DFT results

[MACE-MPA-0 (machine-learned potential)] tetragonal BaCuFeLuO₅ (P4mm, tetragonal), +1.5% uniaxial deformation along [110] (remark: not the ground state): volume = 14 Å³/atom; vs observed: unstrained BaCuFeLuO5 (P4mm): volume 12.58 Å³/atom (diffraction)
[DFT-PBEsol] orthorhombic Ag₃Al₄Co₂In (Amm2, orthorhombic): volume = 15 Å³/atom